DFT results

Within r2SCAN+rVV10, Y2NiAg in Amm2 is found to have a density of states within about 0.2 eV of the Fermi level of 0.627 states/eV per atom and a mean Fermi velocity of 4.149 10⁵ m/s.

Zn<sub>3</sub>PbS<sub>2</sub>Te<sub>2</sub> in R3m, rhombohedral was studied in v2-sregTM, where its density of states within about 0.2 eV of the Fermi level equals 0.219 states/eV per atom.

V2MnIr2Ru in I4mm was studied in GGA-PBEsol, where its formation energy equals -0.20 eV/atom.

AlK<sub>2</sub>H<sub>5</sub> in P4/mmm, tetragonal was studied in HSE12, where its theoretical smallest direct gap equals 4.033 eV and its hole mass (harmonic mean over directions) equals 0.917 m_e.

NiAs-type NbS in P63/mmc (+2% uniaxial strain along [1-100], other dimensions held) was studied in HSE (remark: without LO-TO splitting), where its highest zone-center phonon frequency equals 383 cm-1.

AgCa<sub>4</sub> in I4/m, tetragonal was studied in GGA-PBEsol, where its elastic constant C33 equals 47.81 GPa, its elastic constant C44 equals 12.10 GPa, its Poisson's ratio (Hill average) equals 0.358, its longitudinal speed of sound in a polycrystal equals 3.489 km/s, its transverse speed of sound in a polycrystal equals 1.639 km/s and its elastic Debye temperature equals 169.8 K.

Cu2SiO3 in Cmc21 (-0.8% biaxial strain in the (100) plane) was studied in HSE06+D3(BJ), where its volume equals 12.5 Å³/atom.

Zr3SiSe in Cmcm (+1.6% biaxial strain in the (001) plane) was studied in vdW-DF-cx, where its theoretical band gap equals 0.00 eV.

Within rev-vdW-DF2, HfTeF<sub>2</sub> in R3m, rhombohedral is found to have a formation energy of -2.49 eV/atom.

PbBaBO<sub>3</sub>Br in P3, trigonal (+2.4% biaxial strain in the (0001) plane) was studied in LDA, where its theoretical band gap equals 3.84 eV.

Within r²SCAN, Co3Al in I4/mmm is found to have a net magnetic moment of 1.23 μB/atom.

Within HISS+SOC, Al5P2Sb3 in Imm2 is found to have a theoretical band gap of 1.51 eV.

CdMg<sub>2</sub>CaO<sub>4</sub> in Cmmm, orthorhombic (+3% biaxial strain in the (001) plane, other dimensions held) was studied in r²SCAN (remark: doubtful: two programs disagree under PBEsol), where its lowest optical phonon at the zone centre (negative if imaginary) equals -111.0 cm⁻¹.

Within GGA-PBEsol, Lu<sub>2</sub>O<sub>2</sub>Te in P-3m1, trigonal (+1% biaxial strain in the (10-10) plane) (remark: doubtful: the gap is so narrow that the bands may be crossed or inverted) is found to have a theoretical band gap of 0.06 eV.

Experiment gives SnS2 (P-3m1) a smallest direct gap of 2.88 eV (optical measurement). tin disulfide in Fd-3m, cubic was studied in HSE06+D3(BJ), where its theoretical smallest direct gap equals 2.172 eV.

SnAu<sub>4</sub>Pd in C2/m, monoclinic was studied in SevenNet-l3i5 (machine-learned potential), where its formation energy equals -0.12 eV/atom.